Calculated properties

CsHfZrTi4GaSi9Te2 (Pmm2) by r²SCAN+rVV10 => calculated bandgap 0.0 eV
TlCuSc2SeS3 (P2/m) by r²SCAN+rVV10 => calculated bandgap 0.9 eV
Cu2Se (P43212) by HSE06 with spin-orbit coupling => calculated bandgap 1.2 eV; vs expt.: Cu2Se (phase not stated): band gap 1.2 eV (possibly direct)
Sr2Bi2O7 (Imma) by HSE06 hybrid DFT => calculated bandgap 1.7 eV
Cd5Zn(SH)S5Cl (Pmn21) by r²SCAN+rVV10 => calculated bandgap 1.8 eV
Ti4Sb2S11 (P3) by QSGW => calculated bandgap 0.2 eV
CsKAgTeBr (Cmc21) by DD-RSH-CAM with spin-orbit coupling => calculated bandgap 2.3 eV
Tl2S (Cmce) by r²SCAN+rVV10 => calculated bandgap 0.7 eV; vs expt.: Tl2S (R-3): band gap 1.2 eV
LiCa3AlAs2S2 (R3m) by G0W0 with spin-orbit coupling => calculated bandgap 1.6 eV
Fe6Ge2N (I4/mmm) by r2SCAN meta-GGA => calculated bandgap 0.0 eV
Li3HgZn2In3S9 (Cm) by HSE06 hybrid DFT => calculated bandgap 2.6 eV
Ba2Bi2O5 (Pbam) by HSEsol => calculated bandgap 1.7 eV
Cs3ICl2 (P4/mmm) by evGW0 => calculated bandgap 6.7 eV
Hg(NO3)2 (P42/nmc) by HSE06 hybrid DFT => calculated bandgap 4.0 eV
CaN2 (I4/mmm), no spin by r2SCAN meta-GGA => calculated bandgap 0.0 eV
Ag3F2 (Im-3m) by HSE06 hybrid DFT => calculated bandgap 0.0 eV
kappa-Al2O3 by HSE06 hybrid DFT => calculated bandgap 7.0 eV; vs expt.: Al2O3 (R-3c): band gap 8.8 eV
RuIr3Ga4 (Im-3m) by r2SCAN meta-GGA => calculated bandgap 0.0 eV
YZr2O5Cl (P21/c) by HSE06 hybrid DFT => calculated bandgap 5.4 eV
CdP2O6N2H6 (P-3) by HSE06 hybrid DFT => calculated bandgap 6.4 eV
Cs13Pd5C12 (R-3) by r2SCAN meta-GGA => calculated bandgap 0.1 eV
Li2WO4 (R-3) by PBE0 => calculated bandgap 7.7 eV; vs expt.: optical gap 4.1 eV (direct allowed Tauc fit, UV-Vis Kubelka-Munk Tauc plot)
MgTi3N4 (Pm-3m) by OFR2 => calculated bandgap 0.0 eV
LiBaSrMg2AlN4 (P21/m) by DD-RSH-CAM with spin-orbit coupling => calculated bandgap 3.1 eV